PbSiC [P-3m1]; PET-OMat-S (machine-learned potential) (remark: doubtful: the cell is unstable against strain in DFT); single-crystal elastic constant C11 70.21 GPa; single-crystal elastic constant C12 33.09 GPa; single-crystal elastic constant C13 21.29 GPa; single-crystal elastic constant C33 66.26 GPa; single-crystal elastic constant C44 -15.22 GPa
MoNb₃C₂N₂ [No. 156]; r2SCAN; mean atomic volume 10.9 Å³/atom
cobalt metaborate [No. 15]; SCAN (remark: not the ground state); magnetization M 0.43 μ_B/atom
InAl₃Bi₄ [No. 8]; AM05; mean atomic volume 34.1 Å³/atom
Nb₅Zn [No. 189]; r2SCAN (remark: without LO-TO splitting); highest-frequency Γ mode without LO–TO splitting 232 cm^-1
AgHgAsO₄ [No. 82]; MACE-MPA-0 (machine-learned potential); mean atomic volume 17.7 Å³/atom
ScNbB₂ [No. 38]; optB88-vdW; N(E) within ~0.2 eV of EF 0.640 states/eV per atom; average electron speed at the Fermi level 3.233 10⁵ m/s
Cu₂AgZn [No. 99]; PBEsol; bulk modulus K 134 GPa
Ra2YAsO6 [Fm-3m]; LDA (remark: doubtful); harmonic average of the effective mass of holes over crystal directions 1.714 mₑ
cadmium selenide [No. 225], +1.2% biaxial strain in the (110) plane; PBEsol; mean atomic volume 22.6 Å³/atom [experiment: unstrained CdSe (P63mc): volume 28.05 Å³/atom (diffraction)]
half-Heusler LiZnAs [F-43m]; PET-OMAD-S (machine-learned potential); mean atomic volume 16.9 Å³/atom
La₂PdIrGa₄ [No. 38]; PBEsol; elastic-constant Debye temperature TD 183.6 K
VReS₃Se [No. 156], on the lattice of WReS3Se; rVV10; magnetization M 0.11 μ_B/atom
MgCdHg3O5 [P1]; PBEsol (remark: doubtful); static k value 19.1
LiAgPb₂I₆ [No. 146], at 8 GPa; r2SCAN; mean atomic volume 30.5 Å³/atom
ZrSe2Br2 [C2/m]; DD-RSH-CAM+SOC; calculated VBM–CBM gap 2.52 eV
InGa₃Al₂As₆ [No. 25]; r2SCAN; mean atomic volume 23.7 Å³/atom
BaPtSO₆ [No. 149]; AM05; mean electronic dielectric constant ε∞ 4.652; static refractive index n(0) averaged over directions 2.157; refractive index difference ne − no -0.468
TiAuAl [Cmcm]; HSE06; calculated VBM–CBM gap 0.00 eV
Pb₄SnSe₂Te₃ [No. 160]; HISS; calculated Eg^dir 1.013 eV
W₃Ti [No. 25]; r2SCAN (remark: doubtful); N(E) within ~0.2 eV of EF 0.836 states/eV per atom
Sr₈Sb₃As [No. 38]; rSCAN (remark: doubtful: it includes the strain energy of another functional's geometry); mixing energy relative to Sr₂Sb and Sr₂As in the I4/mmm structure 8.138 meV atom⁻¹
SrInSiH [No. 156]; LDA (remark: doubtful: it includes the strain energy of another functional's geometry); ΔEf -0.39 eV per atom
AuCdAlTe₃ [No. 8]; r2SCAN; mean atomic volume 31.8 Å³/atom